First-principles data

GaNdO3 (space group Pnma, No. 62); HSE06+D3; volume per atom 11 A^3/atom; vs observed: volume 11.44 Å³/atom (diffraction)
monazite SmPO4; PBE0; volume per atom 12 A^3/atom; vs observed: volume 11.76 Å³/atom (diffraction)
brucite Mg(OH)2 (space group P-3m1); BLYP; volume per atom 9 A^3/atom; vs observed: volume 8.20 Å³/atom (diffraction)
alpha-MoO3; r²SCANh; volume per atom 13 A^3/atom; vs observed: volume 12.69 Å³/atom (diffraction)
half-Heusler BiPtLu (space group F-43m, No. 216); PBE+D3; volume per atom 24 A^3/atom
ThOSe (space group P4/nmm, No. 129); revPBE; volume per atom 20 A^3/atom; vs observed: volume 19.10 Å³/atom (diffraction)
V2C (space group Pbcn, No. 60); hybrid DFT (HSE06); volume per atom 11 A^3/atom; vs observed: volume 10.99 Å³/atom (diffraction)
SmCsGeSe4 (space group P212121, No. 19); vdW-DF-cx; volume per atom 31 A^3/atom; vs observed: volume 31.04 Å³/atom (298 K, diffraction)